compound & space group & case & functional & result & measured \\
\hline
ordered Sn$_{0.8}$Si$_{0.2}$ & P$\bar{1}$ & - & r2SCAN & net spin moment 0.00 μ_B/atom & - \\
Li$_6$SrIn$_6$Ge$_6$ & R$\bar{3}$m & no spin & r2SCAN & crystal density 5.03 g/cc; cohesive energy per atom 2.91 eV per atom; DOS at E$_F$ 0.165 per eV per atom & - \\
FeHfZrS$_5$ & P2/c & - & r²SCAN+rVV10 & enthalpy of formation -1.48 eV per atom & - \\
RuTaO4 & I41md & - & r2SCAN & crystal density 8.54 g/cc; formation energy ΔE$_{cp}$ relative to the most competing phases 33 meV per atom; cohesive energy per atom 6.49 eV per atom & - \\
Mg3B6C8 & P63 & - & HSE06 & theoretical smallest direct band-gap energy E$_g$,dir 1.81 eV & - \\
Fe(AsF$_6$)$_2$F & Pnma & - & r²SCAN+U+rVV10 & bulk modulus K 19 GPa & - \\
NiCo$_3$S$_4$ & Cm & - & r²SCAN+rVV10 & highest magnetic moment on any atom 0.53 Bohr magnetons; magnetization 0.00 T; abs((N_↑ − N_↓)/(N_↑ + N_↓)) at E$_F$ 13 % & - \\
SiP & P$\bar{3}$ & no spin & r²SCAN+rVV10 & cell volume per atom 21.0 Å3/atom & SiP (Cmc21): volume = 20.64 Å³/atom (293 K, diffraction) \\
ThCr2Si2 & I4/mmm & (116) surface & r2SCAN & surface energy 1.77 J m-2 & - \\
VO2(B) & C2/m & - & HSE06 & theoretical smallest direct band-gap energy E$_g$,dir 1.76 eV; crystal density 4.07 g/cc; formation energy ΔE$_{cp}$ relative to the most competing phases -28 meV per atom & density = 4.05 g/cm³ (VO2(B)) \\
FeTiB2O6 & Immm & - & r²SCAN+U & cell volume per atom 9.9 Å3/atom & - \\
Ni3Ti-type HfPt$_3$ & - & - & r2SCAN & center of gravity of the occupied Pt d-projected DOS -3.86 eV & - \\